PET-OMAD-S (machine-learned potential) predicts that Al2InAs3 in P3m1, trigonal has an elastic constant C44 of 26.48 GPa, a Poisson's ratio (Hill average) of 0.288, a Vickers hardness (empirical estimate) of 4.618 GPa, a longitudinal speed of sound in a polycrystal of 4.819 km/s, a transverse speed of sound in a polycrystal of 2.628 km/s and an elastic Debye temperature of 300.1 K.

Experimentally, InN (P63mc) has a nanoindentation hardness of 8.8 GPa (295 K, nanoindentation on the basal faces) and a Debye temperature of 660 K (calorimetric, fit over narrow temperature range, heat capacity Debye fit). Experimentally, InN (P63mc) has a C44 of 55 GPa (film, grazing-incidence inelastic x-ray scattering). DFT-PBEsol predicts that InN has an elastic constant C44 of 48.15 GPa, a Poisson's ratio (Hill average) of 0.324, a Vickers hardness (empirical estimate) of 8.178 GPa, a longitudinal speed of sound in a polycrystal of 5.476 km/s, a transverse speed of sound in a polycrystal of 2.792 km/s and an elastic Debye temperature of 374.4 K.

PET-OMat-S (machine-learned potential) gives NbSiC2 in P3m1, trigonal an elastic constant C44 of 38.78 GPa, a Poisson's ratio (Hill average) of 0.320, a longitudinal speed of sound in a polycrystal of 7.690 km/s, a transverse speed of sound in a polycrystal of 3.959 km/s and an elastic Debye temperature of 569.1 K.

DFT-PBEsol predicts that ScCu2Al in Fm-3m has an elastic constant C44 of 72.31 GPa, a Poisson's ratio (Hill average) of 0.304, a longitudinal speed of sound in a polycrystal of 5.745 km/s, a transverse speed of sound in a polycrystal of 3.046 km/s and an elastic Debye temperature of 416.4 K.

MACE-MPA-0 (machine-learned potential) gives Mo3TaN4 in P-6m2, hexagonal an elastic constant C44 of 160.7 GPa, a Poisson's ratio (Hill average) of 0.300, a longitudinal speed of sound in a polycrystal of 7.733 km/s, a transverse speed of sound in a polycrystal of 4.137 km/s and an elastic Debye temperature of 632.5 K.

PET-OMAD-S (machine-learned potential) predicts that dolomite-type MgCdC2O6 has an elastic constant C44 of 41.09 GPa, a Poisson's ratio (Hill average) of 0.304, a longitudinal speed of sound in a polycrystal of 6.417 km/s, a transverse speed of sound in a polycrystal of 3.405 km/s and an elastic Debye temperature of 520.8 K.

SevenNet-0 (machine-learned potential) gives WHfN2 in P-6m2, hexagonal an elastic constant C44 of 66.82 GPa, a Poisson's ratio (Hill average) of 0.390, a longitudinal speed of sound in a polycrystal of 6.423 km/s, a transverse speed of sound in a polycrystal of 2.731 km/s and an elastic Debye temperature of 417.7 K.

DFT-PBEsol predicts that TiRuRhAl in P4mm has an elastic constant C44 of 104.6 GPa, a Poisson's ratio (Hill average) of 0.289, a longitudinal speed of sound in a polycrystal of 6.595 km/s, a transverse speed of sound in a polycrystal of 3.595 km/s and an elastic Debye temperature of 498.6 K.

PET-OMAD-S (machine-learned potential) gives Ni2YSi2 in I4/mmm, tetragonal an elastic constant C44 of 83.76 GPa, a Poisson's ratio (Hill average) of 0.288, a longitudinal speed of sound in a polycrystal of 6.180 km/s, a transverse speed of sound in a polycrystal of 3.373 km/s and an elastic Debye temperature of 458.5 K.

SevenNet-l3i5 (machine-learned potential) gives MoTiNb in I4mm, tetragonal (remark: doubtful: the cell is unstable against strain in DFT) an elastic constant C44 of 16.79 GPa, a Poisson's ratio (Hill average) of 0.430, a longitudinal speed of sound in a polycrystal of 5.045 km/s, a transverse speed of sound in a polycrystal of 1.770 km/s and an elastic Debye temperature of 234.5 K.

DFT-PBEsol predicts that half-Heusler NiTiSb has an elastic constant C44 of 62.93 GPa, a Poisson's ratio (Hill average) of 0.302, a longitudinal speed of sound in a polycrystal of 5.482 km/s, a transverse speed of sound in a polycrystal of 2.920 km/s and an elastic Debye temperature of 378.6 K.

In experiments on In (tetragonal, I4/mmm) at ambient pressure, the C44 is 6.51 GPa (single crystal, 300 K, adiabatic). DFT-PBEsol predicts that In in I4/mmm, tetragonal (at 1 gigapascals) has an elastic constant C44 of 13.37 GPa.

PET-OMat-S (machine-learned potential) gives Al3NiPt in P3m1, trigonal an elastic constant C44 of 78.97 GPa, a Poisson's ratio (Hill average) of 0.269, a longitudinal speed of sound in a polycrystal of 5.726 km/s, a transverse speed of sound in a polycrystal of 3.217 km/s and an elastic Debye temperature of 431.2 K.

Experimentally, Ru (P63/mmc) has a C44 of 181 GPa (hexagonal, single crystal, 298 K), a Poisson's ratio of 0.25 (hcp), a longitudinal speed of sound of 6534 m/s (hcp), a transverse speed of sound of 3740 m/s (hcp) and a Debye temperature of 555 K (compiled low-temperature limit). PET-OMAD-S (machine-learned potential) predicts that Ru has an elastic constant C44 of 173.6 GPa, a Poisson's ratio (Hill average) of 0.254, a longitudinal speed of sound in a polycrystal of 6.790 km/s, a transverse speed of sound in a polycrystal of 3.900 km/s and an elastic Debye temperature of 544.1 K.

PET-OMAD-S (machine-learned potential) predicts that Ru2Ir in P-3m1 has an elastic constant C44 of 213.6 GPa, a Poisson's ratio (Hill average) of 0.217, a longitudinal speed of sound in a polycrystal of 6.340 km/s, a transverse speed of sound in a polycrystal of 3.810 km/s and an elastic Debye temperature of 525.8 K.

PET-OMAD-S (machine-learned potential) predicts that ordered Cd0.5Zn0.5S in P-4m2, tetragonal has an elastic constant C44 of 34.15 GPa, a Poisson's ratio (Hill average) of 0.338, a longitudinal speed of sound in a polycrystal of 4.659 km/s, a transverse speed of sound in a polycrystal of 2.304 km/s and an elastic Debye temperature of 275.4 K.

As measured, TaB2 (P6/mmm) has a Debye temperature of 452 K (calorimetric, low temperature, acoustic modes only convention, low-temperature heat capacity). PET-MAD-S 1.6 (machine-learned potential) gives AlB2-type TaB2 an elastic constant C44 of 252.3 GPa, a Poisson's ratio (Hill average) of 0.184, a longitudinal speed of sound in a polycrystal of 6.487 km/s, a transverse speed of sound in a polycrystal of 4.036 km/s and an elastic Debye temperature of 633.8 K.

SevenNet-l3i5 (machine-learned potential) predicts that HfTi2CN2 in I4mm, tetragonal has an elastic constant C44 of 136.2 GPa, a Poisson's ratio (Hill average) of 0.257, a longitudinal speed of sound in a polycrystal of 7.475 km/s, a transverse speed of sound in a polycrystal of 4.277 km/s and an elastic Debye temperature of 642.6 K.

DFT-PBEsol predicts that ZrP in Fm-3m, cubic has an elastic constant C44 of 47.28 GPa, a Poisson's ratio (Hill average) of 0.271, a longitudinal speed of sound in a polycrystal of 6.704 km/s, a transverse speed of sound in a polycrystal of 3.760 km/s and an elastic Debye temperature of 475.9 K.

PET-OMat-S (machine-learned potential) predicts that TaMoN2 in P-6m2 has an elastic constant C44 of 162.1 GPa, a Poisson's ratio (Hill average) of 0.278, a longitudinal speed of sound in a polycrystal of 7.069 km/s, a transverse speed of sound in a polycrystal of 3.919 km/s and an elastic Debye temperature of 592.4 K.

When CuAl2 (I4/mcm) at ambient pressure is measured, the Poisson's ratio is 0.34 and the Debye temperature is 402 K (single crystal, from elastic constants, pulse-echo-overlap elastic constants at 4.2 K). PET-OMAD-S (machine-learned potential) predicts that theta-CuAl2 (at 3 gigapascals) has an elastic constant C44 of 33.14 GPa, a Poisson's ratio (Hill average) of 0.348, a longitudinal speed of sound in a polycrystal of 6.026 km/s, a transverse speed of sound in a polycrystal of 2.906 km/s and an elastic Debye temperature of 403.0 K.

PET-MAD-S 1.6 (machine-learned potential) predicts that NbZr2HfN4 in P-6m2, hexagonal has an elastic constant C44 of 152.3 GPa, a Poisson's ratio (Hill average) of 0.205, a longitudinal speed of sound in a polycrystal of 7.157 km/s, a transverse speed of sound in a polycrystal of 4.358 km/s and an elastic Debye temperature of 634.4 K.

As measured, CuY (Pm-3m) has a C44 of 32.3 GPa (300 K, experiment quoted from Morris et al. 2004) and a Poisson's ratio of 0.3 (from measured elastic constants). As measured, CuY (Pnma) has a Debye temperature of 260 K (calorimetric, calorimetry 2-80 K). DFT-PBEsol predicts that CsCl-type CuY has an elastic constant C44 of 40.27 GPa, a Poisson's ratio (Hill average) of 0.289, a longitudinal speed of sound in a polycrystal of 4.505 km/s, a transverse speed of sound in a polycrystal of 2.453 km/s and an elastic Debye temperature of 299.7 K.

PET-OMAD-S (machine-learned potential) predicts that WSiC2 in P-4m2, tetragonal (remark: doubtful: the cell is unstable against strain in DFT) has an elastic constant C44 of 17.75 GPa, a Poisson's ratio (Hill average) of 0.415, a longitudinal speed of sound in a polycrystal of 5.837 km/s, a transverse speed of sound in a polycrystal of 2.224 km/s and an elastic Debye temperature of 332.2 K.

In the lab, AgCl (Fm-3m) at ambient pressure shows a Poisson's ratio of 0.414 (isotropic average of measured elastic constants). In the lab, AgCl (NaCl structure, Fm-3m) at ambient pressure shows a C44 of 6.25 GPa (single crystal, 298 K). DFT-PBEsol predicts that rock-salt AgCl in Fm-3m, cubic (at 6 gigapascals) has an elastic constant C44 of 0.46 GPa and a Poisson's ratio (Hill average) of 0.459.

Experiment gives Li (P63/mmc) a Debye temperature of 355 K (hcp, calorimetric). Experiment gives Li (Im-3m) a longitudinal speed of sound of 6000 m/s, or 6 km/s. Experiment gives Li (phase not stated) a Poisson's ratio of 0.359 (83 K) and a transverse speed of sound of 2.82 km/s (83 K). MEAM (force field) gives hcp Li an elastic constant C44 of 3.94 GPa, a Poisson's ratio (Hill average) of 0.329, a longitudinal speed of sound in a polycrystal of 6.197 km/s, a transverse speed of sound in a polycrystal of 3.130 km/s and an elastic Debye temperature of 377.2 K.

MACE-MPA-0 (machine-learned potential) gives CuCo2Nb in P4/mmm, tetragonal an elastic constant C44 of 99.51 GPa and a Poisson's ratio (Hill average) of 0.376.

DFT-PBEsol predicts that NaN3 in R-3m, rhombohedral has an elastic constant C44 of -0.49 GPa.

PET-OMAD-S (machine-learned potential) gives BiTlTe2 in R-3m, rhombohedral an elastic constant C44 of 29.66 GPa, a Poisson's ratio (Hill average) of 0.266, a longitudinal speed of sound in a polycrystal of 2.581 km/s, a transverse speed of sound in a polycrystal of 1.456 km/s and an elastic Debye temperature of 149.5 K.

DFT-PBEsol predicts that RbN2 in I4/mmm has an elastic constant C44 of 4.94 GPa, a Drude plasma energy (mean over directions) of 3.461 eV, a Drude plasma energy (in the basal plane) of 2.951 eV, a Drude plasma energy (along c) of 4.304 eV, a resistivity times mean free path, ρλ (mean over directions) of 16.65 10⁻¹⁶ Ω m² and a resistivity times mean free path, ρλ (in the basal plane) of 22.88 10⁻¹⁶ Ω m².

SevenNet-l3i5 (machine-learned potential) predicts that Co6NbTi in P-6m2, hexagonal has an elastic constant C44 of 49.26 GPa, a Poisson's ratio (Hill average) of 0.383, a longitudinal speed of sound in a polycrystal of 5.739 km/s, a transverse speed of sound in a polycrystal of 2.499 km/s and an elastic Debye temperature of 368.1 K.

PET-OMAD-S (machine-learned potential) predicts that AlB2-type YB2 has an elastic constant C44 of 153.9 GPa, a Poisson's ratio (Hill average) of 0.152, a longitudinal speed of sound in a polycrystal of 8.107 km/s, a transverse speed of sound in a polycrystal of 5.195 km/s and an elastic Debye temperature of 745.6 K.